First-principles data

| crystal | symmetry | case | experiment | theory | calculated minimum direct band gap [eV] |
|---|---|---|---|---|---|
| wurtzite GaP | P63mc | -0.75% biaxial strain in the (0001) plane | GaP (P63mc): band gap 2.19 eV (nanostructure, film, 10 K, photoluminescence excitation) | HSE06@PBE | 2.278 |
| CaTiO2Cl2 | Pmm2 | - | - | GW (G0W0 from PBE) | 4.322 |
| InAlN2 | R3m | - | Al0.5In0.5N (alloy, wurtzite, P63mc): optical gap 2.56 eV (film, sputtered on sapphire, degenerate n-type 10^20-10^21 cm-3, Burstein-Moss shifted) | PBE0@PBE | 2.518 |
| AlBN2 | P3m1 | - | - | HSE06 hybrid DFT | 6.311 |